Calculated properties

Within PBE, Zn2SSe [#115] (at 3 GPa) (remark: without LO-TO splitting) is found to have a highest optical phonon frequency at Γ of 288 cm-1.
Ga4SbAs2P [#111] was studied in PET-OMAD-S+D3(BJ) (machine-learned potential) (remark: without LO-TO splitting), where its highest optical phonon frequency at Γ equals 337 cm-1.
Within r2SCAN, Zr2SiGe [#47] (remark: without LO-TO splitting) is found to have a highest optical phonon frequency at Γ of 323 cm-1.
Within PBEsol, Cu3Au-type Ir3Nb (remark: without LO-TO splitting) is found to have a highest optical phonon frequency at Γ of 174 cm-1.
Within MACE-MPA-0 (machine-learned potential), Zr2HfPb3O9 [#65] (remark: without LO-TO splitting) is found to have a highest optical phonon frequency at Γ of 764 cm-1.
NbMoCr2N2 [P4mm] was studied in PET-OMat-S (machine-learned potential) (remark: without LO-TO splitting), where its highest optical phonon frequency at Γ equals 571 cm-1.
Within MACE-MPA-0+D3(BJ) (machine-learned potential), Zn2Pb3Mg3S8 [#12] (remark: without LO-TO splitting) is found to have a highest optical phonon frequency at Γ of 330 cm-1.
aluminium niobate [#115] (at 20 GPa) was studied in PET-OMAD-S (machine-learned potential) (remark: without LO-TO splitting), where its highest optical phonon frequency at Γ equals 796 cm-1.
SiZrO4 [Cmmm] was studied in PBEsol (remark: without LO-TO splitting), where its highest optical phonon frequency at Γ equals 837 cm-1. In experiments on SiZrO4 (zircon, tetragonal, I41/amd), the highest zone-centre phonon is 1008 cm⁻¹ (Raman spectroscopy).
Within GFN1-xTB (tight binding), SnSi5 [Imm2] (remark: without LO-TO splitting) is found to have a highest optical phonon frequency at Γ of 478 cm-1.
Within PBEsol, a sheet of SnBiSbSe4 (remark: without LO-TO splitting) is found to have a highest optical phonon frequency at Γ of 195 cm-1.
Within PET-OMat-S (machine-learned potential), NbIr2VO8 [#6] (remark: without LO-TO splitting) is found to have a highest optical phonon frequency at Γ of 731 cm-1.
Within LDA, Pb2RbKO3 [#166] (remark: without LO-TO splitting) is found to have a highest optical phonon frequency at Γ of 669 cm-1.
hexagonal Li3Sb [P63/mmc] (on the lattice of Li3Bi) was studied in PBEsol (remark: without LO-TO splitting), where its highest optical phonon frequency at Γ equals 399 cm-1.
rock-salt scandium monophosphide [#225] was studied in PBEsol (remark: without LO-TO splitting), where its highest optical phonon frequency at Γ equals 323 cm-1.
Al2Co [#164] was studied in MACE-MPA-0 (machine-learned potential) (remark: without LO-TO splitting), where its highest optical phonon frequency at Γ equals 300 cm-1.
Within PBE, rock-salt AgBr [Fm-3m] (remark: without LO-TO splitting) is found to have a highest optical phonon frequency at Γ of 69 cm-1. Experiment gives AgBr (Fm-3m) a highest zone-centre phonon of 85 cm⁻¹ (25 K, far-infrared reflection).
Bi2RuFeO6 [P4/mmm] was studied in SevenNet-0 (machine-learned potential) (remark: without LO-TO splitting), where its highest optical phonon frequency at Γ equals 635 cm-1.
demicheleite-(Cl) (BiSCl) [Pnma] (+3% biaxial strain in the (001) plane, other dimensions held) was studied in PBE+D3(BJ) (remark: without LO-TO splitting), where its highest optical phonon frequency at Γ equals 288 cm-1.
Within PBE, NiCoSi [#216] (remark: without LO-TO splitting) is found to have a highest optical phonon frequency at Γ of 319 cm-1.
WIr3 [Pm-3m] was studied in PBEsol (remark: without LO-TO splitting), where its highest optical phonon frequency at Γ equals 169 cm-1.
Within r2SCAN, InSc2YN4 [#119] (+1.5% biaxial strain in the (001) plane) (remark: without LO-TO splitting) is found to have a highest optical phonon frequency at Γ of 546 cm-1.
LuSi2TaO8 [I-4m2] was studied in LDA (remark: without LO-TO splitting), where its highest optical phonon frequency at Γ equals 1073 cm-1.
Within LDA, GaTi2 [#194] (remark: without LO-TO splitting) is found to have a highest optical phonon frequency at Γ of 308 cm-1.
GaAg2Li [#225] was studied in PET-MAD-S 1.6 (machine-learned potential) (remark: without LO-TO splitting), where its highest optical phonon frequency at Γ equals 340 cm-1.
Within PBE, Cu3Au-type Ir3Zr (remark: without LO-TO splitting) is found to have a highest optical phonon frequency at Γ of 201 cm-1.
Within PBEsol, AuK2As [#63] (-2% biaxial strain in the (001) plane) (remark: without LO-TO splitting) is found to have a highest optical phonon frequency at Γ of 220 cm-1.
Zr2Ba3Te7 [#139] was studied in SevenNet-0 (machine-learned potential) (remark: without LO-TO splitting), where its highest optical phonon frequency at Γ equals 159 cm-1.
MgSrSe2 [#166] was studied in PBEsol (remark: without LO-TO splitting), where its highest optical phonon frequency at Γ equals 253 cm-1.
Within PET-OMat-S (machine-learned potential), Ru6GeSi [#123] (remark: without LO-TO splitting) is found to have a highest optical phonon frequency at Γ of 271 cm-1.
Within MACE-MPA-0 (machine-learned potential), TiZrSr2O6 [#38] (remark: without LO-TO splitting) is found to have a highest optical phonon frequency at Γ of 769 cm-1.
Within PET-MAD-S 1.6 (machine-learned potential), AlGaN2 [#166] (remark: without LO-TO splitting) is found to have a highest optical phonon frequency at Γ of 771 cm-1.